Calculated properties

1. K₄Ge(P₂S₆)₂ (space group #15), geometry optimized at the r²SCAN+rVV10 level: B3LYP (remark: it relaxed far from the starting structure) computed lowest direct bandgap 3.50 eV
2. zinc-blende BP: r2SCAN0 computed lowest direct bandgap 5.10 eV [observed: BP (F-43m): smallest direct gap 4.25 eV (film, photo- and electroreflectance)]
3. CdI2-type GeI₂ (space group #164): r2SCAN0 computed lowest direct bandgap 3.60 eV [observed: band gap 2.59 eV (optical measurement)]
4. AsSeI (space group #14): HSE06+D3 computed lowest direct bandgap 1.98 eV
5. Pb₂V₂O₅(SeO₃)₂ (space group #2), at the r²SCAN equilibrium geometry: HISS computed lowest direct bandgap 4.19 eV
6. PdSe (space group #135): BLYP computed lowest direct bandgap 0.28 eV
7. Ba3V4O13 (space group C2/c): HSE computed lowest direct bandgap 4.74 eV
8. zinc-blende CdSe (space group #216): r2SCANh computed lowest direct bandgap 1.56 eV [observed: band gap 1.7 eV (zincblende, 300 K)]
9. alpha-SrAl₂O₄, at the r²SCAN equilibrium geometry: CAM-B3LYP computed lowest direct bandgap 9.22 eV [observed: optical gap 6.5 eV (onset of fundamental absorption in VUV spectra)]
10. RbCuZrSe₃ (space group #63): r2SCAN0 computed lowest direct bandgap 1.90 eV [observed: band gap 0.95 eV (diffuse reflectance)]
11. RbPSe₆ (space group #29), geometry optimized at the r²SCAN+rVV10 level: an optimally tuned hybrid with spin-orbit coupling computed lowest direct bandgap 3.09 eV
12. CdI2-type MnI₂: SCAN computed lowest direct bandgap 2.52 eV [observed: MnI2 (P-3m1): band gap 4.4 eV (film, 1 layer, scanning tunnelling microscopy and spectroscopy)]
13. NaH₃Se₂O₆ (space group #14), at the r²SCAN equilibrium geometry: QSGW with the vertex computed lowest direct bandgap 8.46 eV [observed: optical gap 4.9 eV (single crystal, 298 K, approximate value, optical absorption edge)]
14. M-type hexaferrite PbFe₁₂O₁₉: PBE0 computed lowest direct bandgap 3.89 eV
15. chalcopyrite CuAlSe₂ (space group #122), at the r²SCAN equilibrium geometry: HISS computed lowest direct bandgap 2.83 eV [observed: band gap 2.67 eV (chalcopyrite, 298 K)]
16. forsterite (Mg₂SiO₄) (space group #62), at the r²SCAN equilibrium geometry: HSE06 with spin-orbit coupling computed lowest direct bandgap 6.69 eV [observed: optical gap 8.4 eV (optical absorption and reflectivity)]